compound	space group	case	lab value	theory	result
AlSiCN	P3m1	+3% biaxial strain in the (11-20) plane, other dimensions held	-	LDA	calculated lowest direct band-gap energy E$_{dir}$ 3.657 eV
Rb2Sc2F4Br3Cl	I4mm	-4.5% biaxial strain in the (001) plane, other dimensions held	-	TASK	calculated lowest direct band-gap energy E$_{dir}$ 4.887 eV
cubic strontium hexafluorogermanate (SrGeF$_6$)	Fm$\bar{3}$m	-1.2% isotropic strain within the (111) plane	-	r²SCAN	calculated lowest direct band-gap energy E$_{dir}$ 7.311 eV
rhombohedral BaBiO3	R-3	-1.6% uniaxial strain along [0001]	-	PBEsol	calculated lowest direct band-gap energy E$_{dir}$ 1.000 eV
monoclinic Ga$_2$InPSb$_2$	Cm	using the InGa$_2$AsSb$_2$ cell parameters	-	HSE06	calculated lowest direct band-gap energy E$_{dir}$ 0.260 eV
Cs2PtCl6	#225	-	optical gap = 2.16 eV (powder)	HSEsol	calculated lowest direct band-gap energy E$_{dir}$ 3.544 eV
cubic Ru$_2$SiZr	Fm$\bar{3}$m	-	-	mBJ	calculated lowest direct band-gap energy E$_{dir}$ 0.395 eV
monoclinic nickel diphosphide	-	+1.5% isotropic strain within the (010) plane	unstrained NiP2 (C2/c): optical gap = 0.73 eV (298 K)	GAM	calculated lowest direct band-gap energy E$_{dir}$ 0.723 eV
orthorhombic Cs$_2$Pd$_2$PtSe$_4$	Fmmm	+0.75% isotropic strain within the (010) plane	-	PBEsol	calculated lowest direct band-gap energy E$_{dir}$ 1.189 eV
monoclinic BaCsRbS$_4$Th	P2/m	using the CsRbThPbS$_4$ cell parameters	-	WC	calculated lowest direct band-gap energy E$_{dir}$ 2.070 eV
orthorhombic Al$_2$InP$_3$	Imm2	-	-	r²SCAN	calculated lowest direct band-gap energy E$_{dir}$ 1.957 eV
TeS	P1	-1% biaxial strain in the (001) plane	-	optPBE-vdW	calculated lowest direct band-gap energy E$_{dir}$ 1.024 eV
orthorhombic Al$_2$GaNP$_2$	Imm2	-	-	r²SCAN0	calculated lowest direct band-gap energy E$_{dir}$ 2.350 eV
tetragonal AsCs$_2$Mg$_2$P	P4mm	-	-	HSE06	calculated lowest direct band-gap energy E$_{dir}$ 1.984 eV
triclinic AgMgO$_3$SV	P1	-	-	PBEsol	calculated lowest direct band-gap energy E$_{dir}$ 1.776 eV
trigonal AsIn$_3$P$_2$	P3m1	-	-	QSGW	calculated lowest direct band-gap energy E$_{dir}$ 1.185 eV
tetragonal Ba$_2$GeO$_6$Zr	P4/mmm	using the Ba$_2$ZrSnO$_6$ cell parameters	-	AM05	calculated lowest direct band-gap energy E$_{dir}$ 1.449 eV
magnesium aluminum oxide spinel	-	uniaxial strain ε = -0.8% along [110]	-	HSE12s	calculated lowest direct band-gap energy E$_{dir}$ 7.618 eV
CdScAlSe3Te	P1	-	-	GW (G0W0 from r²SCAN)	calculated lowest direct band-gap energy E$_{dir}$ 3.229 eV
rhombohedral Al$_2$AsGa$_3$P$_4$	R3m	-	-	vdW-DF3-opt1	calculated lowest direct band-gap energy E$_{dir}$ 1.441 eV
Sr5AsP7	Cm	-	-	r²SCAN	calculated lowest direct band-gap energy E$_{dir}$ 1.464 eV
tetragonal F$_4$O$_2$Rb$_2$S	I4/mmm	-	-	HSE06	calculated lowest direct band-gap energy E$_{dir}$ 6.464 eV; G$_{Hill}$ 8.43 GPa; Hill-averaged Young's modulus 22.07 GPa; ν$_H$ 0.309; longitudinal wave velocity of the polycrystalline aggregate 3.032 km/s; transverse acoustic velocity v$_T$ in polycrystalline form 1.593 km/s
tetragonal BaCu$_2$O$_2$	I4$_1$/amd	[001]–[100] shear strain: +4.5%	-	DSH+SOC	calculated lowest direct band-gap energy E$_{dir}$ 3.378 eV
monoclinic La$_2$MgO$_6$Si	C2/m	using the MgLa$_2$TiO$_6$ cell parameters	-	HSE06	calculated lowest direct band-gap energy E$_{dir}$ 5.404 eV
InVO4	P2/c	on the lattice of InTaO4	-	HSE06	calculated lowest direct band-gap energy E$_{dir}$ 2.870 eV
monoclinic Br$_3$ClH$_3$I$_2$Li$_3$	Cm	+1% isotropic strain within the (001) plane	-	PBEsol	calculated lowest direct band-gap energy E$_{dir}$ 3.885 eV
rhombohedral BiMgO$_3$	R3	-	-	r²SCAN	calculated lowest direct band-gap energy E$_{dir}$ 1.809 eV
rhombohedral In$_2$MgO$_6$Si	R$\bar{3}$	-	-	RS-DDH	calculated lowest direct band-gap energy E$_{dir}$ 4.613 eV
IrN2	P21/c	-2.4% biaxial strain in the (010) plane	-	HSE06	calculated lowest direct band-gap energy E$_{dir}$ 2.031 eV; E$_{strain}$ 35.23 meV per atom; mean biaxial stress (tension positive) -27.49 GPa
hexagonal ordered In$_{0.25}$Al$_{0.75}$Se	P6$_3$mc	under 1.5 GPa pressure	-	HSE06+D3(BJ)	calculated lowest direct band-gap energy E$_{dir}$ 2.541 eV
monoclinic BrClI$_2$Rb$_2$	Cm	-	-	B1WC	calculated lowest direct band-gap energy E$_{dir}$ 3.052 eV
monoclinic ordered MgS$_{0.8}$Se$_{0.2}$	C2/m	-	-	PBEsol	calculated lowest direct band-gap energy E$_{dir}$ 2.489 eV